Computed values

With PET-OMat-S+D3(BJ) (machine-learned potential), we obtain for Ga<sub>3</sub>Al<sub>3</sub>P<sub>5</sub>As in No. 156 (+1% biaxial strain in the (0001) plane) a strain energy per atom of 2.490 meV atom⁻¹ and an average in-plane stress (σ<sub>xx</sub> + σ<sub>yy</sub>)/2 (tensile > 0) of 1.876 GPa. Calculations on Si<sub>3</sub>Ge<sub>3</sub>N<sub>8</sub> in No. 146 with PET-MAD-S 1.6 (machine-learned potential) yield a C44 of 116.3 GPa, a Poisson's ratio (Voigt–Reuss–Hill average) of 0.269, an empirically estimated Vickers hardness of 20.15 GPa, a longitudinal wave velocity of the polycrystalline aggregate of 9.427 km s⁻¹, a polycrystalline shear wave velocity of 5.303 km s⁻¹ and an elastic Debye temperature θ<sub>D</sub> of 805.9 K. Calculations on Ga<sub>2</sub>AlAs<sub>3</sub> in No. 156 (-0.8% biaxial strain in the (10-10) plane) with GFN1-xTB (tight binding) (remark: without LO-TO splitting) yield an ω<sub>max</sub>(Γ) of 335 cm⁻¹. Calculations on an ultrathin sheet of magnesium cadmium chloride MgCdCl4 (in-plane uniaxial ε = +2%, ⊥ shortest lattice translation) with PBEsol yield an ionization potential of 8.0 eV. With SCAN, we obtain for Y<sub>2</sub>SSe<sub>2</sub> in No. 187 (+1% biaxial strain in the (0001) plane) a strain energy per atom of 2.967 meV atom⁻¹ and an average in-plane stress (σ<sub>xx</sub> + σ<sub>yy</sub>)/2 (tensile > 0) of 1.626 GPa. With TPSS, we obtain for TiCo<sub>6</sub>Ge<sub>4</sub>Si<sub>2</sub> in No. 187 (remark: doubtful: it includes the strain energy of another functional's geometry) a formation energy from the elements of -0.4 eV/atom. Calculations on Rb<sub>2</sub>Fe<sub>3</sub>O<sub>4</sub> in No. 15 with PBE+U yield a net magnetic moment μ of 0.0 Bohr magnetons per atom. With PBE+D3(BJ), we obtain for WMoTe4 in P-6m2 an average volume per atom of 24 Å³/atom. Calculations on L12 LaTl3 in Pm-3m with PBE yield a formation energy from the elements of -0.3 eV/atom. Experimentally, it has a formation enthalpy of -43.27 kcal/mol (AuCu3 type, 298 K, DTA). Calculations on t-ZrO<sub>2</sub> (-1.5% biaxial strain in the (100) plane) with GW (G0W0 from PBE) yield a calculated smallest direct gap of 5.565 eV. Experiment gives ZrO2 (tetragonal, P42/nmc) a smallest direct gap of 5.87 eV (film, nanostructure, 5 nm layers in Al2O3 nanolaminate, Al2O3 absorption subtracted, optical transmission and reflection). With PBE+D3(BJ), we obtain for BiSbTe<sub>3</sub> in No. 12 a unit-cell edge length a of 15.30 Å, a b lattice parameter of 4.272 Å, a lattice parameter c of 9.700 Å, a ρ of 7.497 g/cm³, an average distance from each atom to its closest neighbor of 2.934 Å and an angle β between the conventional lattice vectors a and c of 94.31 degrees. Calculations on a 2D sheet of Bi<sub>2</sub>InSbSe<sub>6</sub> with r²SCAN yield a CBM effective mass of 0.19 m₀. Calculations on rock-salt ZrC in No. 225 with PBEsol yield an average DOS within approximately ±0.2 eV of the Fermi level of 0.153 states/eV per atom, an average band velocity magnitude at E<sub>F</sub> of 5.589 10⁵ m/s, a G<sub>VRH</sub> of 173.1 GPa, a Young's modulus (Voigt–Reuss–Hill average) of 417.8 GPa, a C11 of 505.6 GPa and a C12 of 103.8 GPa. Measurements on it find a shear modulus of 172 GPa (single crystal, 298 K, carbon-deficient, C/Zr 0.89-0.94), a Young's modulus of 390 GPa (cubic, 300 to 700 K), a C11 of 470 GPa (rock salt (B1)) and a C12 of 98.7 GPa (cubic, single crystal, 298 K). With MEAM (force field), we obtain for Mn<sub>2</sub>CrCo in No. 25 an average volume per atom of 12 Å³/atom. With r²SCAN, we obtain for HfTi<sub>2</sub>SiO<sub>8</sub> in No. 6 (+3% uniaxial strain along [010], other dimensions held) a CBM effective mass of 1.34 m₀. With PBE+D3, we obtain for HgZnSnS<sub>4</sub> in No. 82 a directionally averaged hole effective mass (harmonic mean) of 0.388 m₀. With PET-OMAD-S (machine-learned potential), we obtain for CdGeN2 in R3m an average volume per atom of 13 Å³/atom. With PBEsol, we obtain for CeIr<sub>5</sub> in No. 191 a formation energy from the elements of -0.3 eV/atom. Calculations on HgCd<sub>2</sub>ZnO<sub>4</sub> in No. 156 with MACE-MPA-0 (machine-learned potential) yield a bulk modulus of 91 GPa. Calculations on GeSi<sub>7</sub> in No. 121 with PBE yield an average volume per atom of 21 Å³/atom. With PBE, we obtain for cubic perovskite KCdF<sub>3</sub> an average volume per atom of 18 Å³/atom. In experiments on KCdF3 (Pnma), the volume is 16.13 Å³/atom (diffraction). With MS2, we obtain for monoclinic BaBiO<sub>3</sub> in No. 12 (+2.4% biaxial strain in the (010) plane) (remark: doubtful: the gap is so narrow that the bands may be crossed or inverted) a calculated smallest direct gap of 0.962 eV. Calculations on NdZnSbO in No. 129 (-0.75% biaxial strain in the (001) plane) with LDA yield an ε<sub>⊥</sub> (normal to the (001) plane) of 0.846 %. With LDA+SOC, we obtain for rock-salt NaBr (at 4.5 GPa) a directionally averaged hole effective mass (harmonic mean) of 0.766 m₀.